Within PBE, wurtzite CdS [P6₃mc, #186] (remark: without LO-TO splitting) is found to have a highest phonon wavenumber at q = 0 (without LO–TO splitting) of 280 cm-1. Experiment gives CdS (F-43m) a highest zone-centre phonon of 246 cm⁻¹ (film, 4.1 nm, 100 K, in situ resonant Raman).
W₃GeSi₅ [Cm, #8] was studied in PBEsol, where its near-Fermi-level density of states (DOS, window half-width ≈ 0.2 eV) equals 0.105 states/eV per atom.
Within LDA, Hf2AuAl3 [R-3m] (+1.2% biaxial strain in the (11-20) plane) is found to have a near-Fermi-level density of states (DOS, window half-width ≈ 0.2 eV) of 0.692 states/eV per atom, an energy relative to the unstrained structure of 4.550 meV atom⁻¹ and a half-trace of the in-plane stress tensor (compression negative) of 3.599 GPa.
Within r²SCAN, AgSi₂ [I4/mcm, #140] is found to have a volume of 17 A^3/atom.
Within PBEsol, TaRuZn2 [Fm-3m] is found to have a near-Fermi-level density of states (DOS, window half-width ≈ 0.2 eV) of 0.408 states/eV per atom and an avg. Fermi velocity v_F of 5.150 10⁵ m/s.
Within PET-OMat-S (machine-learned potential), HgCdSTe [R3m] is found to have an elastic constant C44 of 6.27 GPa.
rock-salt MgS [Fm3̄m, #225] (-1.5% uniaxial strain along [001]) was studied in RPBE, where its energy relative to the unstrained structure equals 1.640 meV atom⁻¹ and its uniaxial tensile stress (negative in compression) equals -1.809 GPa.
Within PBEsol, AlScMgO₄ [R3m, #160] (+0.5% biaxial strain in the (0001) plane) is found to have an energy relative to the unstrained structure of 0.513 meV atom⁻¹ and a half-trace of the in-plane stress tensor (compression negative) of 1.496 GPa.
AlIn₂P₂As [P3m1, #156] was studied in PBE, where its elastic constant C13 equals 33.04 GPa, its elastic constant C33 equals 123.2 GPa and its elastic constant C44 equals 29.30 GPa.
Mo₃VN₄ [P3̄m1, #164] was studied in PBEsol, where its theoretical electronic band gap equals 0.0 eV.
FeLa₂NaO₆ [R3̄, #148] (+1% biaxial strain in the (11-20) plane) was studied in PBEsol, where its cell length c equals 13.14 Å, its mass per unit volume equals 6.138 g/cm³, its average nearest-neighbor distance ⟨d_NN⟩ equals 1.987 Å, its shortest Na–neighbor distance in the first coordination shell equals 2.193 Å, its d_max from Na to its first coordination shell equals 2.242 Å and its ε_⊥ (normal to the (112̄0) plane) equals -0.808 %.
Within PBE+D3(BJ), WSSe [Pm] (-1.2% biaxial strain in the (001) plane) is found to have an energy relative to the unstrained structure of 4.552 meV atom⁻¹ and a half-trace of the in-plane stress tensor (compression negative) of -3.328 GPa.
ordered In₀.₂₅Ga₀.₇₅P [P3m1, #156] was studied in PBE0@PBE, where its theoretical direct band gap equals 2.097 eV.
Within LDA, Al₂CuO₄ spinel (remark: doubtful: it includes the strain energy of another functional's geometry) is found to have a formation energy from the elements of -2.7 eV/atom. Measurements on it find a formation enthalpy of -1824 kJ/mol, or -2.701 eV/atom (powder, DSC of the reaction with CO).
Within r²SCAN, ordered AlP₀.₂₅As₀.₅Sb₀.₂₅ [R3m, #160] (+0.5% uniaxial strain along [0001]) (remark: without LO-TO splitting) is found to have a highest phonon wavenumber at q = 0 (without LO–TO splitting) of 429 cm-1.
AlFe₂W [I4/mmm, #139] was studied in optB86b-vdW, where its near-Fermi-level density of states (DOS, window half-width ≈ 0.4 eV) equals 0.600 states/eV per atom, its highest Gamma-point phonon wavenumber of the calculated cell equals 366.8 cm-1 and its largest on-site spin moment equals 0.898 μB.